{"formula": "K2Na2TiTe4", "sg": "C222", "case": "-1% biaxial strain in the (100) plane", "xc": "HSE06", "a [Å]": 7.065, "unit-cell edge length b [Å]": 14.57, "lattice parameter c [Å]": 7.223, "crystal density [g/cm^3]": 3.048, "average nearest-neighbor distance ⟨d_NN⟩ [Å]": 2.934, "shortest bond length from Na to its first coordination sphere [Å]": 3.025}
{"formula": "C (carbon)", "sg": "R3̄m", "case": "+2.4% uniaxial deformation along [0001]", "xc": "r2SCAN+rVV10", "a [Å]": 2.456, "lattice parameter c [Å]": 21.00, "crystal density [g/cm^3]": 2.183, "average nearest-neighbor distance ⟨d_NN⟩ [Å]": 1.418, "shortest bond length from C to its first coordination sphere [Å]": 1.418, "distance from C to its farthest first-shell neighbor [Å]": 1.418, "lab value": "unstrained C (lonsdaleite, P63/mmc): density = 3.51 g/cm³"}
{"formula": "ScHfAl₄", "sg": "F4̄3m", "xc": "r2SCAN", "a [Å]": 7.484, "crystal density [g/cm^3]": 5.250, "average nearest-neighbor distance ⟨d_NN⟩ [Å]": 2.796}
{"formula": "HfZrZnIn", "sg": "I4/mmm", "case": "under 15 GPa", "xc": "r2SCAN", "a [Å]": 4.165, "lattice parameter c [Å]": 16.34, "crystal density [g/cm^3]": 10.54, "average nearest-neighbor distance ⟨d_NN⟩ [Å]": 2.823}
{"formula": "CaMg₂Te₃", "sg": "C2/m", "xc": "PBEsol", "a [Å]": 7.380, "unit-cell edge length b [Å]": 4.265, "lattice parameter c [Å]": 10.48, "crystal density [g/cm^3]": 4.747, "average nearest-neighbor distance ⟨d_NN⟩ [Å]": 2.985, "Te–neighbour distance averaged over the 6 closest atoms [Å]": 3.020}
{"formula": "KNa2BiBr6", "sg": "R3", "case": "+1.6% biaxial strain in the (0001) plane", "xc": "HSE06", "a [Å]": 7.748, "lattice parameter c [Å]": 20.34, "crystal density [g/cm^3]": 3.643, "average nearest-neighbor distance ⟨d_NN⟩ [Å]": 2.940, "shortest bond length from Bi to its first coordination sphere [Å]": 2.844, "distance from Bi to its farthest first-shell neighbor [Å]": 2.926}
{"formula": "Zr₄CN", "sg": "Cmmm", "case": "ε_biax = -1% in the (010) plane", "xc": "r2SCAN", "a [Å]": 7.624, "unit-cell edge length b [Å]": 7.774, "lattice parameter c [Å]": 3.323, "crystal density [g/cm^3]": 6.593, "average nearest-neighbor distance ⟨d_NN⟩ [Å]": 2.276, "shortest bond length from Zr to its first coordination sphere [Å]": 2.263}
{"formula": "Ca₂MnNi₂", "sg": "C2/m", "xc": "PBEsol", "a [Å]": 6.543, "unit-cell edge length b [Å]": 8.868, "lattice parameter c [Å]": 4.084, "crystal density [g/cm^3]": 4.523, "average nearest-neighbor distance ⟨d_NN⟩ [Å]": 2.637, "conventional unit-cell parameter β [deg]": 128.5}
{"formula": "Sn₂Ge₂Se₃Te", "sg": "Pm", "xc": "r2SCAN+rVV10", "a [Å]": 4.714, "unit-cell edge length b [Å]": 4.025, "lattice parameter c [Å]": 11.37, "crystal density [g/cm^3]": 5.752, "average nearest-neighbor distance ⟨d_NN⟩ [Å]": 2.652, "conventional unit-cell parameter β [deg]": 90.02}
{"formula": "Pt₅Tl", "sg": "Cmmm", "xc": "r2SCAN", "a [Å]": 4.095, "unit-cell edge length b [Å]": 12.03, "lattice parameter c [Å]": 3.963, "crystal density [g/cm^3]": 20.08, "average nearest-neighbor distance ⟨d_NN⟩ [Å]": 2.793}
{"formula": "Li₂H₆PtO₆", "sg": "P3̄", "xc": "HSE06+D3", "a [Å]": 5.311, "lattice parameter c [Å]": 4.464, "crystal density [g/cm^3]": 4.735, "average nearest-neighbor distance ⟨d_NN⟩ [Å]": 1.181, "shortest bond length from H to its first coordination sphere [Å]": 0.973, "distance from H to its farthest first-shell neighbor [Å]": 0.973, "lab value": "a = 5.341 Å"}
{"formula": "HfPtSi", "sg": "Pnma", "xc": "r2SCAN", "a [Å]": 6.558, "unit-cell edge length b [Å]": 3.885, "lattice parameter c [Å]": 7.516, "crystal density [g/cm^3]": 13.93, "average nearest-neighbor distance ⟨d_NN⟩ [Å]": 2.553, "shortest Pt nearest-neighbor distance [Å]": 2.463, "lab value": "a = 6.549, b = 3.883, c = 7.506 Å (diffraction, on the paper's own axes)"}
{"formula": "TaNO", "sg": "I41md", "case": "-4.5% biaxial strain in the (001) plane", "xc": "r2SCAN", "a [Å]": 3.737, "lattice parameter c [Å]": 11.03, "crystal density [g/cm^3]": 9.093, "average nearest-neighbor distance ⟨d_NN⟩ [Å]": 1.946, "shortest bond length from O to its first coordination sphere [Å]": 1.915, "distance from O to its farthest first-shell neighbor [Å]": 1.915}
{"formula": "Ti₆O", "sg": "P3̄1m", "case": "+3.6% uniaxial deformation along [0001]", "xc": "r2SCAN", "a [Å]": 5.065, "lattice parameter c [Å]": 4.897, "crystal density [g/cm^3]": 4.628, "average nearest-neighbor distance ⟨d_NN⟩ [Å]": 2.104, "shortest bond length from O to its first coordination sphere [Å]": 2.104, "distance from O to its farthest first-shell neighbor [Å]": 2.104, "lab value": "unstrained Ti6O (P-31m): a = 5.13, c = 4.74 Å (diffraction)"}
{"formula": "chalcopyrite-type zinc germanium diphosphide", "xc": "r2SCAN", "a [Å]": 5.447, "lattice parameter c [Å]": 10.73, "crystal density [g/cm^3]": 4.172, "average nearest-neighbor distance ⟨d_NN⟩ [Å]": 2.340, "shortest bond length from Zn to its first coordination sphere [Å]": 2.360, "distance from Zn to its farthest first-shell neighbor [Å]": 2.360, "lab value": "a = 5.465, c = 10.771 Å (chalcopyrite, 298 K), density = 4.17 g/cm³ (chalcopyrite)"}
{"formula": "InNbO4", "sg": "P2/c", "case": "at 2 GPa", "xc": "HSE06", "a [Å]": 4.831, "unit-cell edge length b [Å]": 5.765, "lattice parameter c [Å]": 5.123, "crystal density [g/cm^3]": 6.326, "average nearest-neighbor distance ⟨d_NN⟩ [Å]": 1.942, "shortest bond length from O to its first coordination sphere [Å]": 1.870, "lab value": "InNbO4 (P2/c): a = 4.843, b = 5.771, c = 5.149 Å (powder X-ray diffraction at ambient conditions, on the paper's own axes)"}
{"formula": "Si₅CGe₄", "sg": "R3m", "case": "-1% uniaxial deformation along [0001]", "xc": "r2SCAN", "a [Å]": 3.782, "lattice parameter c [Å]": 45.91, "crystal density [g/cm^3]": 3.880, "average nearest-neighbor distance ⟨d_NN⟩ [Å]": 2.242, "shortest bond length from Ge to its first coordination sphere [Å]": 2.338, "distance from Ge to its farthest first-shell neighbor [Å]": 2.376}
{"formula": "GeSe₂ (germanium(IV) selenide)", "sg": "I4̄2d", "case": "ε_biax = +3% in the (110) plane", "xc": "r2SCAN", "a [Å]": 5.968, "lattice parameter c [Å]": 9.816, "crystal density [g/cm^3]": 4.387, "average nearest-neighbor distance ⟨d_NN⟩ [Å]": 2.378, "shortest bond length from Ge to its first coordination sphere [Å]": 2.378, "distance from Ge to its farthest first-shell neighbor [Å]": 2.382, "lab value": "unstrained GeSe2 (I-42d): a = 5.731, c = 9.691 Å (powder X-ray diffraction); unstrained GeSe2 (amorphous): density = 4.16 g/cm³ (293 K)"}
{"formula": "L10 MnPd", "sg": "P4/mmm", "xc": "r2SCAN", "a [Å]": 2.892, "lattice parameter c [Å]": 3.559, "crystal density [g/cm^3]": 9.005, "average nearest-neighbor distance ⟨d_NN⟩ [Å]": 2.710, "shortest bond length from Pd to its first coordination sphere [Å]": 2.710, "distance from Pd to its farthest first-shell neighbor [Å]": 2.892, "lab value": "a = 2.877, c = 3.585 Å (diffraction)"}
{"formula": "WTi₂O₆", "sg": "C2", "xc": "PBEsol", "a [Å]": 10.01, "unit-cell edge length b [Å]": 5.726, "lattice parameter c [Å]": 6.520, "crystal density [g/cm^3]": 3.336, "average nearest-neighbor distance ⟨d_NN⟩ [Å]": 1.821, "conventional unit-cell parameter β [deg]": 90.12}
{"formula": "YClBr2", "sg": "C2/m", "xc": "HSE06+D3", "a [Å]": 7.156, "unit-cell edge length b [Å]": 12.05, "lattice parameter c [Å]": 6.941, "crystal density [g/cm^3]": 3.341, "average nearest-neighbor distance ⟨d_NN⟩ [Å]": 2.717, "conventional unit-cell parameter β [deg]": 109.2}
{"formula": "Cd3HgS4", "sg": "R3m", "xc": "HSE06", "a [Å]": 4.170, "lattice parameter c [Å]": 40.81, "crystal density [g/cm^3]": 5.399, "average nearest-neighbor distance ⟨d_NN⟩ [Å]": 2.551}
{"formula": "wolframite-type NiMoO4", "sg": "P2/c", "case": "-1% biaxial strain in the (001) plane", "xc": "HSE06", "remark": "not the ground state", "a [Å]": 4.557, "unit-cell edge length b [Å]": 5.632, "lattice parameter c [Å]": 4.885, "crystal density [g/cm^3]": 5.791, "average nearest-neighbor distance ⟨d_NN⟩ [Å]": 1.846, "shortest bond length from Mo to its first coordination sphere [Å]": 1.767}
{"formula": "rock-salt tin monoarsenide", "sg": "Fm3̄m", "case": "under 1 GPa", "xc": "PBEsol", "a [Å]": 5.690, "crystal density [g/cm^3]": 6.980, "average nearest-neighbor distance ⟨d_NN⟩ [Å]": 2.845, "shortest bond length from As to its first coordination sphere [Å]": 2.845, "distance from As to its farthest first-shell neighbor [Å]": 2.845, "dilatation ΔV/V [%]": -1.315, "lab value": "SnAs (NaCl type, Fm-3m) at ambient pressure: a = 5.727 Å"}
{"formula": "ScAgCd2", "sg": "Fm-3m", "case": "+1.6% biaxial strain in the (111) plane", "xc": "r2SCAN", "a [Å]": 6.856, "crystal density [g/cm^3]": 7.786, "average nearest-neighbor distance ⟨d_NN⟩ [Å]": 2.915, "shortest bond length from Cd to its first coordination sphere [Å]": 2.908, "distance from Cd to its farthest first-shell neighbor [Å]": 2.989, "(111) out-of-plane strain [%]": -0.769}
{"formula": "ScGaAl₂N₄", "sg": "P3m1", "xc": "r2SCAN", "a [Å]": 3.215, "lattice parameter c [Å]": 10.38, "crystal density [g/cm^3]": 4.013, "average nearest-neighbor distance ⟨d_NN⟩ [Å]": 1.930, "shortest bond length from Al to its first coordination sphere [Å]": 1.896, "distance from Al to its farthest first-shell neighbor [Å]": 1.940}
{"formula": "Mo₂O₃ (dimolybdenum trioxide)", "sg": "R3̄c", "xc": "r2SCAN", "a [Å]": 4.644, "lattice parameter c [Å]": 16.79, "crystal density [g/cm^3]": 7.621, "average nearest-neighbor distance ⟨d_NN⟩ [Å]": 2.049, "Mo–neighbour distance averaged over the 6 closest atoms [Å]": 2.087}
{"formula": "Ag3BiSe4", "sg": "I-42m", "xc": "r2SCAN", "a [Å]": 6.106, "lattice parameter c [Å]": 12.15, "crystal density [g/cm^3]": 6.220, "average nearest-neighbor distance ⟨d_NN⟩ [Å]": 2.627}
{"formula": "ScAl₃N₄", "sg": "P3m1", "case": "ε_biax = -2% in the (0001) plane", "xc": "r2SCAN", "a [Å]": 3.131, "lattice parameter c [Å]": 10.43, "crystal density [g/cm^3]": 3.413, "average nearest-neighbor distance ⟨d_NN⟩ [Å]": 1.906, "shortest bond length from N to its first coordination sphere [Å]": 1.880, "distance from N to its farthest first-shell neighbor [Å]": 2.157}
{"formula": "SiCl₃", "sg": "R3̄", "case": "under 6 GPa", "xc": "HSE06+D3", "a [Å]": 5.712, "lattice parameter c [Å]": 18.90, "crystal density [g/cm^3]": 2.507, "average nearest-neighbor distance ⟨d_NN⟩ [Å]": 2.008, "shortest bond length from Si to its first coordination sphere [Å]": 2.008, "distance from Si to its farthest first-shell neighbor [Å]": 2.008}
{"formula": "Ti5Al", "sg": "Cmmm", "xc": "r2SCAN", "a [Å]": 4.072, "unit-cell edge length b [Å]": 12.26, "lattice parameter c [Å]": 4.051, "crystal density [g/cm^3]": 4.374, "average nearest-neighbor distance ⟨d_NN⟩ [Å]": 2.868, "Al–neighbour distance averaged over the 12 closest atoms [Å]": 2.872}
{"formula": "WRuIr2", "sg": "Amm2", "xc": "r2SCAN", "a [Å]": 4.375, "unit-cell edge length b [Å]": 5.500, "lattice parameter c [Å]": 9.493, "crystal density [g/cm^3]": 19.46, "average nearest-neighbor distance ⟨d_NN⟩ [Å]": 2.696}